How well do first-principles methods describe thenardite (Na2SO4) (Fddd)?

Cohesive energy: calculated: PBE 4.33 eV/atom; r2SCAN 4.32 eV/atom; r2SCAN+rVV10 4.4 eV/atom | lab: 2877.2 kJ/mol, or 4.26 eV per atom (enthalpy of atomisation at 298 K); 687.7 kcal/mol, or 4.26 eV per atom (standard atomization enthalpy)
Volume: calculated: PBE 13.15 Å³/atom; HSE06+D3 12.12 Å³/atom; LDA 11.82 Å³/atom; r2SCANh 12.4 Å³/atom; BLYP 13.49 Å³/atom; revPBE 13.99 Å³/atom; r2SCAN+rVV10 12.24 Å³/atom; PBEsol 12.68 Å³/atom; HSE06 12.78 Å³/atom; PET-MAD-S 1.6 (machine-learned potential) 12.42 Å³/atom; revPBE+D3 12.71 Å³/atom; r2SCAN 12.48 Å³/atom; PBE0 12.76 Å³/atom; SevenNet-0+D3(BJ) (machine-learned potential) 12.53 Å³/atom | lab: 12.67 Å³/atom (diffraction)